Calculated properties

Formula	Symmetry	Case	Theory	Remark	Result	expt.
NaSr2AcTe2Se2	P2/m, No. 10	under uniaxial strain of +2% in the [010] direction	HSE06 hybrid DFT	-	calculated minimum vertical band gap 2.072 eV	-
ordered Rb0.5Na0.5H	Amm2, No. 38	-	optB88-vdW	doubtful: the cell isn't fully relaxed	mixing enthalpy with respect to P63/mmc NaH and P63/mmc RbH 35.13 meV per atom	-
Na2CuAg3Cl6	C2, No. 5	-	DFT (PBEsol)	-	Θ_D (elastic) 106.4 K	-
Ba2TlVO6	Fm-3m, No. 225	-	HSE06 hybrid DFT	-	calculated band gap 2.60 eV	-
InSiS3	P-31m	-1% biaxial strain in the (0001) plane	HSE06+D3	without LO-TO splitting	highest Γ-point phonon frequency 607 cm-1	-
BeHg4Se5	I-4, No. 82	biaxially strained by +2% in the (001) plane, cell otherwise fixed	PET-OMAD-S (machine-learned potential)	-	lowest zone-center optical phonon frequency (negative if imaginary) 25.10 cm-1	-
ordered Hf0.5Zr1.5NbN3	P-6m2, No. 187	-	PET-MAD-S 1.6 (machine-learned potential)	-	isotropic shear modulus μ (Hill approximation) 174.7 GPa; Hill-averaged Young's modulus 422.5 GPa; C11 489.1 GPa; C12 137.6 GPa; C13 97.02 GPa; C33 539.6 GPa	-
ScTaO4	I-4m2	-2.25% uniaxial strain along [001], other dimensions held	DFT (PBEsol)	-	calculated minimum vertical band gap 2.985 eV	-
ZnS (zinc sulfide)	P6222, No. 180	-	rev-vdW-DF2	doubtful	calculated band gap 1.40 eV	ZnS (β (cubic)): band gap = 3.6 eV (direct)
Ti6Nb3Ni2Pd	Cmmm, No. 65	-	MACE-MPA-0 (machine-learned potential)	-	polycrystalline shear wave velocity 1.980 km s⁻¹; Θ_D (elastic) 265.4 K	-
TaTi3Sb2P2	P3m1, No. 156	-	PET-OMat-S (machine-learned potential)	-	ΔH_f -0.76 eV per atom	-
TaW3Ru2	Cmm2, No. 35	-	DFT (PBEsol)	-	calculated band gap 0.00 eV	-
Ti2V2Mn	I4/mmm	-	HSE06 hybrid DFT	-	mean density of states in a window of roughly ±0.4 eV centred on E_F 0.522 states/eV per atom	-
TlIn4Cl2Br3	C2/m, No. 12	-	r2SCAN meta-GGA	-	maximum phonon frequency at Γ (simulation cell) 121.6 cm-1	-
ZnGa2HfN4	I-42m, No. 121	-	PET-OMat-S (machine-learned potential)	-	C44 81.71 GPa; ν_VRH 0.311; longitudinal wave velocity of the polycrystalline aggregate 5.787 km s⁻¹; polycrystalline shear wave velocity 3.032 km s⁻¹; Θ_D (elastic) 432.4 K	-
AcSBr	P4/nmm, No. 129	under uniaxial strain of +2.4% in the [001] direction	r2SCAN meta-GGA	-	calculated band gap 3.57 eV	-
Co4PtAl5	P4/mmm	-	DFT (PBEsol)	-	atomic volume 11.9 Å^3/atom	-
Zr6Cr3CuIr2	Cmmm	-	TM	doubtful: it includes the strain energy of another functional's geometry	ΔH_f -0.24 eV per atom	-
Se2F	C2/m	-	PBEsol+D3	-	calculated band gap 0.00 eV	-
Al5N3PAs	Imm2, No. 44	-	r2SCAN meta-GGA	-	ρ_calc 3.338 g/cm³; ⟨d_NN⟩ 2.067 Å; cell length a 3.473 Å; b 3.474 Å; lattice parameter c 23.33 Å; mean first-shell distance ⟨R⟩ for the Al site 2.080 Å	-
CaIn2TiO6	R3, No. 146	-	DFT (PBEsol)	-	ΔH_f -2.35 eV per atom	-
Ag3NbSeTe3	R3m	-	r2SCAN meta-GGA	-	lowest zone-center optical phonon frequency (negative if imaginary) 36.63 cm-1; mean high-frequency relative permittivity 6.469; mean long-wavelength refractive index 2.543	-
D1a MoNi4	-	-	HSE06 hybrid DFT	-	calculated band gap 0.00 eV	band gap = 0 eV (metallic, no gap)
BeAl2Te2Se2	P1, No. 1	-	DFT (PBEsol)	-	atomic volume 25.0 Å^3/atom	-